Q: What does PBEsol give for the Ca-Ni-Cu compound Ca3NiCu in P2_1/m?
A: The DOS near E_F (about ±0.4 eV) is 0.550 states/eV per atom.

Q: What does r²SCAN+SOC give for Tl replacing In in Ca-Au-In-Ga compound Ca2Au3InGa4 in P-4m2 (1 in 4) (remark: doubtful: it includes the strain energy of another functional's geometry)?
A: The ΔE_sub is 0.63 eV.

Task: estimate the HSE06 result for Ca3GaN in Pm-3m.
Answer: DOS near E_F (about ±0.4 eV) 0.497 states/eV per atom

Task: estimate the PET-OMAD-S (machine-learned potential) result for the Y-Zn-Al compound Y6Zn5Al in Cmmm.
Answer: Voigt–Reuss–Hill shear modulus 31.17 GPa, E_Hill 79.60 GPa, Voigt-Reuss-Hill Poisson ratio ν_VRH 0.277, longitudinal acoustic velocity (polycrystalline average) 4.255 km/s, speed of sound (shear waves, polycrystal) 2.364 km/s and Debye temperature from elastic wave velocities 279.7 K

Q: What does mBEEF give for a neutral Te antisite on the Se site (site 3 of 3) in Hf5S5Se3Te2 in Cm (30-atom cell, from the pure elements) (remark: doubtful: it includes the strain energy of another functional's geometry)?
A: The energy of formation is 0.93 eV.

Q: What does MS-PBEl give for the (1 0 1) surface of Y-Ti-Rh compound YTi2Rh3 in P4/mmm (8.8 Å film)?
A: The DOS near E_F (about ±0.2 eV) is 0.749 states/eV per atom.

Q: What does PBEsol give for As replacing W in barium tungsten oxide (BaWO4) in C2/c (1 in 4)?
A: The ΔE_sub is 5.67 eV.

Q: What does EV93 give for the (1 0 0) alpha-HoSF surface (3.7 Å film)?
A: The maximum spin magnetic moment on a single atom is 3.791 μB.

Q: What does HSE06+D3(BJ) give for a neutral S antisite on the Se site (site 3 of 3) in In3GaSe3S in R3m (32-atom cell)?
A: The theoretical largest E_g near the Fermi energy is 1.310 eV and the theoretical gap between the highest occupied and lowest unoccupied levels is 1.310 eV.

Q: What does HISS give for a (010)-oriented slab of Ti-Rh compound TiRh2 (about 8 Å thick)?
A: The electron work function is 4.21 eV.

Task: estimate the r²SCAN result for the Y-Pt-Bi compound Y2Pt2Bi in P4/mbm (remark: doubtful).
Answer: DOS near E_F (about ±0.2 eV) 0.391 states/eV per atom

Task: estimate the PBEsol result for Ga replacing Au in strontium cobalt gold nitride (Sr2CoAuN) in P4/mmm (1 in 6).
Answer: ΔE_sub 0.98 eV

Task: estimate the rVV10 result for As replacing S (site 4 of 4) in W3MoS4Se2Te2 in P3m1 (1 in 16).
Answer: ΔE_sub 1.62 eV

Q: What does SOGGA11 give for Ca replacing Sr in barium strontium antimonide (Ba3Sr2Sb3) in P6_3/mcm (1 in 12)?
A: The DOS near E_F (about ±0.4 eV) is 0.482 states/eV per atom.

Task: estimate the r²SCAN+D3(BJ) result for the (1 0 0) surface of Mg-Sc-Au compound MgSc2Au2 in P4/mbm (15.3 Å film) (remark: doubtful: the cells may differ in a second way, such as a distortion that only some of them made, so their differences needn't come from the stated change).
Answer: DOS near E_F (about ±0.2 eV) 0.699 states/eV per atom

Task: estimate the HSE06+D3 result for Pt4S3Se5 in Cm.
Answer: mean atomic volume 19.9 Å3/atom

Task: estimate the r²SCAN result for Cu substituting for Ag (next to 12 Ag) in NiAg7 in Fm-3m (1 in 28).
Answer: a-axis lattice constant 8.035 Å, ⟨d_NN⟩ (dopant site, 12-fold coordination) 2.803 Å and per-atom volume change ΔV/V_0 -1.063 %

Task: estimate the PBEsol+SOC result for the (100) surface of Pt4NiGa in Cmmm (7.8 Å film) (remark: doubtful: it includes the strain energy of another functional's geometry).
Answer: specific surface energy 2.14 J/m2

Q: What does r²SCAN+SOC give for a neutral vacancy on the Sb sublattice (site 3 of 3) in strontium calcium palladium antimonide (Sr2CaPd3Sb4) in P-4m2 (30-atom cell)?
A: The DOS near E_F (about ±0.4 eV) is 0.406 states/eV per atom.

Q: What does HSE06 give for a neutral Rh antisite on the Nb site in Nb-W-Rh compound Nb6WRh in Pm-3 (32-atom cell)?
A: The DOS near E_F (about ±0.4 eV) is 0.719 states/eV per atom.

Q: What does LDA give for a neutral Se antisite on the Ga site (next to 1 Al and 3 Te) in GaAlTeSe in P3m1 (48-atom cell, from the pure elements) (remark: doubtful: it includes the strain energy of another functional's geometry)?
A: The energy of formation is 1.73 eV.

Q: What does r²SCAN+SOC give for Hf replacing Sc (site 2 of 3) in scandium carbide (Sc8C5) in C2/m (1 in 16)?
A: The ΔE_sub is -0.23 eV.

Task: estimate the r²SCAN-L result for Y replacing Pt in A15 Nb3Pt in Pm-3n (1 in 8) (remark: doubtful: it includes the strain energy of another functional's geometry).
Answer: ΔE_sub 3.44 eV

Task: estimate the GAM result for a neutral Cd antisite on the Zn site (site 3 of 3) in magnesium cadmium zinc oxide (MgCdZn3O5) in Cm (30-atom cell).
Answer: theoretical largest E_g near the Fermi energy 1.024 eV and theoretical gap between the highest occupied and lowest unoccupied levels 1.024 eV

Q: What does PBEsol give for Ni replacing Ir in L10 VIr (1 in 16)?
A: The DOS near E_F (about ±0.4 eV) is 1.032 states/eV per atom.

Task: estimate the GW (G0W0@PBE) result for a neutral vacancy on the Se sublattice in Pb7S5Se2 in R-3m (42-atom cell).
Answer: theoretical largest E_g near the Fermi energy 0.598 eV and theoretical gap between the highest occupied and lowest unoccupied levels 0.598 eV

Task: estimate the HSE06 result for K replacing Ba in barium calcium copper oxide (BaCaCuO3) in P-1 (1 in 6).
Answer: DOS near E_F (about ±0.4 eV) 0.080 states/eV per atom

Q: What does r²SCAN+rVV10 give for the (010) surface of SiGeO4 in Cmmm (6.1 Å film) (remark: doubtful: it includes the strain energy of another functional's geometry)?
A: The specific surface energy is 1.30 J/m2.

Measurements on undoped V2O5 (orthorhombic layered (Pmmn)) find an optical gap of 2.38 eV (optical reflectance).
Q: What does r²SCAN+rVV10 give for Rh replacing vanadium in B-V2O5 in C2/c (25% Rh)?
A: The theoretical largest E_g near the Fermi energy is 1.093 eV and the theoretical gap between the highest occupied and lowest unoccupied levels is 0.000 eV.

Task: estimate the HSE06 result for the (0 1 0) surface of indium fluoride (In2F3) in C2/m (8.6 Å film).
Answer: specific surface energy 0.20 J/m2

Q: What does r²SCAN give for the (0 0 1) surface of hafnium sulfide (HfS2) in Fd-3m (7.7 Å film)?
A: The electron affinity (EA) is 4.92 eV.

Q: What does SOGGA give for a neutral vacancy on the C sublattice in VW3CN3 in P3m1 (32-atom cell, from the pure elements) (remark: doubtful: it includes the strain energy of another functional's geometry)?
A: The energy of formation is 2.16 eV.